HSE06+D3 run on GaBNAs (P-6m2), at 1.5 GPa finished: volume = 16 Å³ per atom
LDA run on MoAs (P-6m2, hexagonal) finished: volume = 16 Å³ per atom
HISS run on Mo₂Ru₃Ni (P3m1, trigonal) finished: volume = 13 Å³ per atom
PET-OMat-S (machine-learned potential) run on BaCaAg2Te2F2 (P4mm), at 2 GPa finished: volume = 23 Å³ per atom
r2SCAN+SOC run on Al2C3N6 (R-3c) finished: volume = 11 Å³ per atom
HSE06 run on Hg₂ZnSe₂Te (I-4m2, tetragonal) finished: volume = 29 Å³ per atom
r²SCAN run on LaLuO₃ (R-3, rhombohedral) finished: volume = 15 Å³ per atom
r²SCAN run on MoP (P-6m2) finished: volume = 14 Å³ per atom [experimental value: volume 14.35 Å³/atom (diffraction)]
r²SCAN run on CdGaAsSe (R3m, rhombohedral) finished: volume = 25 Å³ per atom
HISS run on InGa3Al4Sb8 (R3m) finished: volume = 29 Å³ per atom
PBEsol run on Zn₃As₂O₈ (P-1, triclinic) finished: volume = 12 Å³ per atom [experimental value: Zn3As2O8 (P21/c): volume 13.25 Å³/atom (diffraction)]
PET-OMAD-S (machine-learned potential) run on MgCdZnSe₂S (C2, monoclinic) finished: volume = 24 Å³ per atom
PBEsol run on Co2AgAl (P3m1), +2% uniaxial strain along [1-100] finished: volume = 13 Å³ per atom
r2SCAN+SOC run on Ba₆Sr₂CaZn₃ (Cmm2, orthorhombic) finished: volume = 45 Å³ per atom
r²SCAN run on A15 Ta₃Au, +0.5% isotropic strain within the (001) plane finished: volume = 18 Å³ per atom [experimental value: unstrained Ta3Au (Pm-3n): volume 17.78 Å³/atom (diffraction)]
r²SCAN run on BeCdGeS3O (P1), -2% biaxial strain in the (010) plane finished: volume = 18 Å³ per atom
r²SCAN run on MgPb₂S₂Se (I4/mmm, tetragonal) finished: volume = 25 Å³ per atom
EAM (force field) run on Mo2Ag2Cu (I4mm), +2.4% uniaxial strain along [001] (remark: doubtful: it relaxed to a cell whose proportions differ from the given one's by over 8%) finished: volume = 17 Å³ per atom
optB88-vdW run on MnCo (Pmma, orthorhombic), +1% isotropic strain within the (001) plane finished: volume = 10 Å³ per atom
PET-MAD-S 1.6 (machine-learned potential) run on BaAuGe (P6₃/mmc, hexagonal) finished: volume = 28 Å³ per atom
PET-MAD-S 1.6+D3(BJ) (machine-learned potential) run on beta-GaS finished: volume = 21 Å³ per atom [experimental value: volume 21.57 Å³/atom (diffraction)]
PET-OMAD-S (machine-learned potential) run on rhombohedral β-CuCNS finished: volume = 17 Å³ per atom [experimental value: CuCNS (Pbca): volume 16.53 Å³/atom (diffraction)]
MACE-MPA-0+D3(BJ) (machine-learned potential) run on AlInSi₂S₆ (Cm, monoclinic), +1.2% uniaxial strain parallel to [100] finished: volume = 21 Å³ per atom
r2SCAN+SOC run on CaLa₃Al₈ (P3m1, trigonal) finished: volume = 22 Å³ per atom
MS-B86bl run on PtS₂ (Fd-3m, cubic) finished: volume = 21 Å³ per atom [experimental value: PtS2 (P-3m1): volume 18.26 Å³/atom (diffraction)]
r²SCAN run on Cs₂Rb₂BeAsP (R3m, rhombohedral), +0.75% isotropic strain within the (0001) plane finished: volume = 40 Å³ per atom
MS-PBEl run on Ti₂PtAg (P4/mmm, tetragonal) finished: volume = 16 Å³ per atom
PBEsol run on Li4Al4SiGe3 (P-43m) finished: volume = 17 Å³ per atom
N12 run on CdZn₃SeTe₃ (R3m, rhombohedral) finished: volume = 28 Å³ per atom
HSE06 run on Mg₂TaCu (I4/mmm, tetragonal) finished: volume = 17 Å³ per atom
LDA run on SnS₂ (Pnnm, orthorhombic) (remark: doubtful: it relaxed to a cell whose proportions differ from the given one's by over 8%) finished: volume = 23 Å³ per atom
MACE-MPA-0 (machine-learned potential) run on InGa₂AlAs₄ (C2/m, monoclinic) finished: volume = 20 Å³ per atom